First-principles data

Q: What does r²SCAN give for tetragonal Hf2MoAl [P4/mmm]?
A: The net magnetic moment is 0.00 μB/atom.

Q: What does r²SCAN give for thortveitite-type Sc2Si2O7?
A: The volume is 11.5 Å³/atom.
In experiments on it, the volume is 11.47 Å³/atom (diffraction).